First-principles data

Crystal & Symmetry & Case & Method & Remark & top zone-centre optical mode [1/cm] & lab value \\
\hline
W₄Mo & #166 & ε_biax = +2% in the (0001) plane, all other strains zero & PBEsol & without LO-TO splitting & 228 & - \\
Hg₃ZnTe₄ & #115 & biaxially strained by +1.2% in the (001) plane & PET-OMAD-S (machine-learned potential) & without LO-TO splitting & 168 & - \\
gallium-I & - & - & PET-OMat-S (machine-learned potential) & without LO-TO splitting & 221 & highest zone-centre phonon = 246 cm⁻¹ (Raman scattering) \\
TiSiC₂ & #186 & - & PET-OMAD-S (machine-learned potential) & without LO-TO splitting & 785 & - \\